With r2SCAN meta-GGA, we obtain for Fe₂Au [#139] a cell volume per atom of 13.9 Å3/atom.
Calculations on aluminium oxide [#15] with r2SCAN meta-GGA yield a cell volume per atom of 9.3 Å3/atom. Measurements on Al2O3 (R-3c) find a volume of 8.47 Å³/atom (diffraction).